| Compound | Space group | Case | Theory | Result | observed |
|---|---|---|---|---|---|
| In2Ga4Se3Te2S | - | 2D form | PBEsol | mean NN distance 2.473 angstrom; separation of the outermost nuclei along the surface normal 5.154 angstrom; lattice parameter a 6.738 angstrom; unit-cell parameter b 6.742 angstrom; average distance from In to its 4 nearest neighbors 2.666 angstrom; average distance from Ga to its 4 nearest neighbors 2.511 angstrom | - |
| quartz (silica) | P3_121 | (0001) facet, 9.1 Å thick film | PBEsol | surface energy 2.38 J/m² | SiO2 (quartz, P3121): mean surface energy = 0.78 J/m² (powder) |
| brizziite (sodium antimonate) | - | - | MACE-MPA-0 (machine-learned potential) | cell volume per atom 13.4 Å³ per atom | volume = 12.92 Å³/atom (diffraction) |
| AgGaNBr | R3m | - | PBEsol | cell volume per atom 16.9 Å³ per atom | - |
| Co3Ge2S2 | R-3m | - | WC | cell volume per atom 13.4 Å³ per atom | - |
| ZnCdHfGeO6 | R3 | - | PBE | electron effective mass 0.28 m_e | - |
| zinc-blende GaN | F-43m | C substituting for N, 1 in 16 | PBE | energy of substitution 3.20 eV | - |
| C49 HfSi2 | Cmcm | (001) surface, 5.5 Å film | PBEsol | work function φ 4.39 eV | HfSi2 (Cmcm): work function = 4.51 eV (298 K) |
| MnFe2Co | Cmmm | - | PET-OMat-S (machine-learned potential) | cell volume per atom 11.3 Å³ per atom | - |
| wurtzite zinc selenide | - | - | MACE-MPA-0 (machine-learned potential) | cell volume per atom 23.8 Å³ per atom | volume = 22.39 Å³/atom (diffraction) |
| GaAl2P2As | Imm2 | - | r2SCAN | static dielectric constant ε_0 10.5 | - |
| AuPS4 (100) | I-4 | 13.1 Å thick film | vdW-DF-cx | valence band maximum below the vacuum level 5.86 eV | - |